DFT results

tetragonal CdS4Sc2 [P-42m] by HSE03 => theoretical band gap Eg 3.10 eV; vs experiment: CdS4Sc2 (spinel, Fd-3m): optical gap = 2.3 eV (optical absorption)
InSbS3 [Cmc21] by vdW-DF3-opt2 => theoretical band gap Eg 0.54 eV
trigonal CdS3Zn2 [P3m1] by GW (G0W0 from PBE) => theoretical band gap Eg 2.43 eV
monoclinic Ag2AuF6Na3 [C2/m], under biaxial strain of -0.8% in the (001) plane by HSE06 hybrid DFT => theoretical band gap Eg 3.39 eV
trigonal Al2As3B4Sb3 [P3m1], at the lattice parameters of Ga2B4As3Sb3 by DFT-LDA => theoretical band gap Eg 0.43 eV
orthorhombic Ge3Si [Pmma] by r2SCAN meta-GGA => theoretical band gap Eg 0.57 eV
tetragonal Bi2Mg2Sr [I4/mmm] by mBJ => theoretical band gap Eg 0.57 eV
Pb2SnS2Te [P-3m1], at 2 GPa by DFT-LDA => theoretical band gap Eg 0.00 eV
tetragonal AuTa4 [I4/m], ε_biax = +2% in the (110) plane, all other strains zero by HISS => theoretical band gap Eg 0.00 eV
SnGe3S8 [C2] by HSE06 hybrid DFT => theoretical band gap Eg 3.35 eV
rhombohedral GeMg2O6Sn [R3] by evGW@r²SCAN => theoretical band gap Eg 6.42 eV
tetragonal CuH4NS4W [I-4] by r²SCAN+rVV10 => theoretical band gap Eg 1.66 eV
wurtzite cadmium(II) telluride [P63mc], under biaxial strain of +1.5% in the (11-20) plane by HSE06 hybrid DFT => theoretical band gap Eg 1.40 eV; vs experiment: CdTe (P63mc): band gap = 1.47 eV (film, UV-Vis absorption)
HfPtSSe3 [P3m1], +3% biaxial strain in the (0001) plane by HSE06+D3 => theoretical band gap Eg 0.87 eV
HfOs4Pt [F-43m] by HSE06 hybrid DFT => theoretical band gap Eg 0.00 eV
hexagonal AgAuTeY2 [P-6m2], under 1.5 GPa pressure by TM => theoretical band gap Eg 0.00 eV
rhombohedral HgTe5Zn4 [R3m], under 0.5 GPa pressure by DD-r²SCANH+SOC => theoretical band gap Eg 1.18 eV
half-Heusler PdSbSc, under biaxial strain of +1% in the (001) plane by DFT-LDA => theoretical band gap Eg 0.24 eV; vs experiment: unstrained PdSbSc (F-43m): band gap = 0.23 eV
tetragonal BaLi2O4Ti [I-42m], uniaxially strained by +1.5% along [001], zero transverse strain by HSE06 hybrid DFT => theoretical band gap Eg 6.01 eV
rhombohedral Cd3Se4Zn [R3m] by rMS-RPBEl => theoretical band gap Eg 0.93 eV
monoclinic Ba2Nb2O7 [C2/m], uniaxially strained by +3% along [010], zero transverse strain by HSE06 hybrid DFT => theoretical band gap Eg 5.74 eV
SrMgCu2Ge2 [P-3m1] by HSE06 hybrid DFT => theoretical band gap Eg 0.00 eV
orthorhombic CsI3Zn [Cmc21] by WC => theoretical band gap Eg 3.06 eV
Pd2In3 [P-3m1], -2% uniaxial strain along [11-20] by DFT (PBEsol) => theoretical band gap Eg 0.00 eV
rhombohedral Al3B4N7 [R3m] by HSE06 hybrid DFT => theoretical band gap Eg 4.39 eV
monoclinic GePSc4Se2 [P2/m] by DFT (PBEsol) => theoretical band gap Eg 0.00 eV
trigonal Al9Mo2Ru [P312] by HSE06 hybrid DFT => theoretical band gap Eg 0.00 eV
orthorhombic AlGa5P4Sb2 [Pmm2], ε_biax = +1.5% in the (001) plane, all other strains zero by B1WC => theoretical band gap Eg 1.04 eV
tetragonal Ge2NiPtZr2 [P-4m2] by HSE06 hybrid DFT => theoretical band gap Eg 0.59 eV
trigonal AuIn2Pd [P-3m1], under biaxial strain of +1.5% in the (0001) plane by HSE12 => theoretical band gap Eg 0.00 eV
marcasite-type FeSe2 [Pnnm], +1% biaxial strain in the (010) plane by r2SCAN meta-GGA => theoretical band gap Eg 0.74 eV; vs experiment: unstrained FeSe2 (Pnnm): band gap = 0.9 eV
orthorhombic Cd2CuTi6 [Fmmm], ε_[010] = +2.25%, uniaxial by HSE06 hybrid DFT => theoretical band gap Eg 0.00 eV